Co2Fe in #15, -1.2% strain applied along the [010] axis; vdW-DF2; net magnetic moment 1.87 μB/atom
Heusler Co2MnSn; r2SCAN+SOC; net magnetic moment 1.30 μB/atom; vs lab value: net moment 1.26 μB/atom (at 5 K, by SQUID magnetometry, on a polycrystal)
VMoSe4 in #187; r2SCAN+rVV10; net magnetic moment 0.17 μB/atom
BaEu4Ca in P4/mmm; LDA (VWN); net magnetic moment 5.04 μB/atom
RhNi7 in #225; r2SCAN; net magnetic moment 0.77 μB/atom
Cs2MoBr6 in Fm-3m; AM05; net magnetic moment 0.22 μB/atom
Cd2MnI6 in #162, same cell size and shape as Ca2MnI6; HISS; net magnetic moment 0.56 μB/atom
NiIn2S4 in C2/m; rVV10; net magnetic moment 0.00 μB/atom
CoPtF6 in #148, ε_biax = +1.6% in the (10-10) plane; PBEsol+U; net magnetic moment 0.38 μB/atom
γ′-Ni3Al in #221, +3.6% biaxial strain in (110), no Poisson relaxation; WC (remark: doubtful: the smearing may have much effect on the result); net magnetic moment 0.17 μB/atom; vs lab value: unstrained Ni3Al (Pm-3m): saturation moment per atom 0.0563 μB (magnetization measurement)
Na2MnSnS4 in I-4, +3% biaxial strain in the (001) plane, other dimensions held; HSE06; net magnetic moment 0.00 μB/atom
Rb2CrF5 in #123, ε_biax = +3% in the (001) plane; LDA; net magnetic moment 0.00 μB/atom
Co4Si in #87, -1.5% strain applied along the [001] axis; WC; net magnetic moment 0.90 μB/atom
ScNiCoIn in #216; WC; net magnetic moment 0.21 μB/atom
MnZn3Te4 in P-42m, +1.6% biaxial strain in the (110) plane, other dimensions held; HSE06; net magnetic moment 0.00 μB/atom
CaMnTe2O8 in C2/m; r2SCAN+rVV10; net magnetic moment 0.25 μB/atom
Mn3Pb in Pm-3m; MS-PBEl (remark: not the ground state); net magnetic moment 2.85 μB/atom
CsVS2 in #15; v2-sregTM; net magnetic moment 0.00 μB/atom
Ir3Co2 in #139; r2SCAN; net magnetic moment 0.90 μB/atom
Fe2Pd2Al in #166, same cell size and shape as Fe2Co2Al; r2SCAN; net magnetic moment 1.14 μB/atom
MnPt5 in #10; AM05; net magnetic moment 0.78 μB/atom
NiCu in #221; LDA; net magnetic moment 0.04 μB/atom
M'-type GdTaO4, ε_biax = -2% in the (001) plane; rev-vdW-DF2+U; net magnetic moment 1.17 μB/atom; vs lab value: unstrained GdTaO4 (C2/c): saturation moment per atom 1.147 μB (powder, saturating magnetisation at 2 K and 9 T)
RhCuAg4 in #47; BLYP; net magnetic moment 0.07 μB/atom